TlIBr6 (P-1), on the lattice of KIBr6
functional: RS-DDH
computed band gap: 2.91 eV

C6H10N4O (P-1)
functional: r²SCAN+D3(BJ)
computed band gap: 4.25 eV

RuIrO4 (Pmn21), +1.2% biaxial strain in the (001) plane
functional: MS1
computed band gap: 0.00 eV

Ga3AlN2As2 (Pm), -1% biaxial strain in the (001) plane
functional: HSE06 hybrid DFT
computed band gap: 0.00 eV

RuIr (P-3m1), -1% biaxial strain in the (0001) plane
functional: r2SCAN meta-GGA
computed band gap: 0.00 eV

SrFeCr2O8 (P-3m1), -2% uniaxial strain along [11-20]
functional: HSE12s
computed band gap: 0.00 eV

LaAu2Sn (R-3m), on the lattice of UAu2Sn
functional: r2SCAN meta-GGA
computed band gap: 0.00 eV

cubic perovskite CaRuO3
functional: DFT (PBEsol)
computed band gap: 0.00 eV
measured: CaRuO3 (Pnma): band gap 0 eV (a metal, no gap)

Y3PdNiCuSi3 (P-6), -2.4% biaxial strain in the (0001) plane
functional: HSE06 hybrid DFT
computed band gap: 0.00 eV

Ta3WAl12 (Immm), +3% biaxial strain in the (001) plane, other dimensions held
functional: mBEEF
computed band gap: 0.00 eV

CdRuNi2C (P4/mmm)
functional: HSE06 hybrid DFT
computed band gap: 0.00 eV

Ag2CdGeTe4 (I-42m), -3% uniaxial strain along [100]
functional: HSE06 hybrid DFT
computed band gap: 0.47 eV

ordered CuI0.75Cl0.25 (P-43m), -1.5% biaxial strain in the (001) plane, other dimensions held
functional: B3PW91
remark: doubtful: differences from other cells or methods may come from unequal k-meshes, smearings or other settings
computed band gap: 2.58 eV

Co3GaGe2 (P6/mmm)
functional: MS-B86bl
computed band gap: 0.00 eV

TaW2S2Se4 (P3m1), at 2 GPa
functional: DFT-LDA
computed band gap: 0.00 eV

beta-MoGe2 (I4/mmm), +2.4% biaxial strain in the (100) plane
functional: HSE06 hybrid DFT
computed band gap: 0.00 eV
measured: unstrained MoGe2 (phase not stated): band gap 0 eV (metallic, no gap)

ordered W0.5Mo0.5 (Fd-3m)
functional: PBEsol+SOC
computed band gap: 0.00 eV

MoN (P63/mmc), +4.5% shear strain between [0001] and [11-20]
functional: r²SCAN+SOC
computed band gap: 0.00 eV
measured: unstrained MoN (hexagonal, ordered, P63mc): band gap 0 eV (a metal, no gap)

Hg3Se2Te (P31m)
functional: revM06
remark: doubtful: the run may have ended in a false, metastable or unconverged electronic or spin state
computed band gap: 0.70 eV

ScHf2N3 (P-3m1)
functional: HSE06 hybrid DFT
computed band gap: 0.00 eV

InNbS3 (P21/m), +0.5% biaxial strain in the (100) plane
functional: HSE06+D3(BJ)
computed band gap: 0.00 eV

Ag2CdGeTe3S (P1), P1 order with 50% unlike pairs
functional: HSE06 hybrid DFT
computed band gap: 0.60 eV

AgLiIn2Te4 (C2)
functional: revM06
computed band gap: 3.20 eV

VSe2 (R3m), at 0.5 GPa
functional: PBEsol+DMFT
computed band gap: 0.00 eV

TiSe2 (P63mc), +1.6% biaxial strain in the (0001) plane, other dimensions held
functional: rev-vdW-DF2
computed band gap: 0.00 eV
measured: unstrained TiSe2 (1T, normal state (1x1x1), P-3m1): band gap 0.07 eV (300 K, earlier equilibrium experiments)

Co3Ni2AgIn2 (R3m), on the lattice of Pd3Ni2AgIn2
functional: HSE06 hybrid DFT
computed band gap: 0.00 eV

SbO2IF8 (P21/c), at 8 GPa
functional: HSE06+D3(BJ)
computed band gap: 4.97 eV

LiNbO3-type ZnGeO3 (R3c), -2.4% biaxial strain in the (11-20) plane
functional: DD-RSH-CAM
computed band gap: 5.35 eV

ZrPdSi (Pnma)
functional: rSCAN
computed band gap: 0.00 eV

IrAgCu2Al4 (P3m1)
functional: SCAN
computed band gap: 0.00 eV

Ti2NbCu6Al3 (P4/mmm), -1.5% biaxial strain in the (001) plane
functional: HSE06 hybrid DFT
computed band gap: 0.00 eV

Ga4AlInN6 (R3), +2% biaxial strain in the (11-20) plane
functional: HSE06 hybrid DFT
computed band gap: 2.73 eV